Computed values

matlockite-type SrFCl (P4/nmm) was studied in GW (G₀W₀@LDA), where its calculated bandgap equals 8.9 eV.

orthorhombic Ge₂N₂O (No. 36) ((100)-plane biaxial strain: -1.2%) was studied in HSE06@PBE, where its calculated bandgap equals 4.1 eV.

monoclinic SnGe₄Te₅ (No. 8) (+2.4% biaxial strain parallel to (001), zero out-of-plane strain) was studied in r²SCAN, where its calculated bandgap equals 0.6 eV.

tetragonal TeMoO₆ (No. 99) was studied in PBEsol (remark: doubtful), where its calculated bandgap equals 0.3 eV.

Within vdW-DF-cx, tetragonal BaH₂GeO₄ (No. 122) (cell parameters taken from SrH₂GeO₄) is found to have a calculated bandgap of 4.8 eV.

tetragonal SbTe₄ (No. 124) ((001)-plane biaxial strain: +0.8%) was studied in PBEsol, where its calculated bandgap equals 0.0 eV.

AlN was studied in HSE06@PBE, where its calculated bandgap equals 5.5 eV. In the lab, it shows a band gap of 5.9 eV.

Within HSEsol, MgSnN2 (P3m1) (on the lattice of MgGeN2) is found to have a calculated bandgap of 1.3 eV. Experiment gives unstrained MgSnN2 (alloy, Fm-3m) a band gap of 2.3 eV.

cubic ZrHfSr₂O₆ (No. 225) (at 10 gigapascals) was studied in PBE, where its calculated bandgap equals 3.7 eV.

Within PBE0, Ba3Y2O5F2 (I4/mmm) is found to have a calculated bandgap of 6.0 eV.

Within PBEsol, tetragonal SnGaCo₂ (No. 123) (at 3 gigapascals) is found to have a calculated bandgap of 0.0 eV.

Within HSE06@PBE, a 2D sheet of Sb₄S₃SeTe₂ (uniaxial strain ε_yy = -2.4%, y in-plane and ⊥ shortest lattice vector) is found to have a calculated bandgap of 1.2 eV.

Ba2H3NO6 (P-62m) was studied in GW (G₀W₀@PBE), where its calculated bandgap equals 6.1 eV.

Within HSE06, rhombohedral AlFeBi₂O₆ (No. 146) is found to have a calculated bandgap of 3.1 eV.

tetragonal Cr₃W₂Ta₃N₄ (No. 99) was studied in PBE, where its calculated bandgap equals 0.0 eV.

Within PBE+D3(BJ), β-tridymite SiO₂ (No. 194) (ε_[0001] = -0.8%, uniaxial) is found to have a calculated bandgap of 5.4 eV. When unstrained SiO2 (α-quartz, P3121) is measured, the band gap is 8.9 eV.